trigonal CaMn2P2 in P-3m1, no. 164, (11-20)-layered antiferromagnetic order; PBEsol; volume: 16.2 Å³ per atom
monoclinic SnGeTeSe in Cm, no. 8; SevenNet-0 (machine-learned potential); volume: 29.1 Å³ per atom
orthorhombic Pb3CdSeTe3 in Pmmm, no. 47, uniaxial strain ∥ [010]: -1.2%; PET-OMat-S (machine-learned potential); volume: 32.1 Å³ per atom
monoclinic CuTe2Br in P21/c, no. 14; PBE+D3(BJ); volume: 27.5 Å³ per atom [lab value: volume = 28.44 Å³/atom (diffraction)]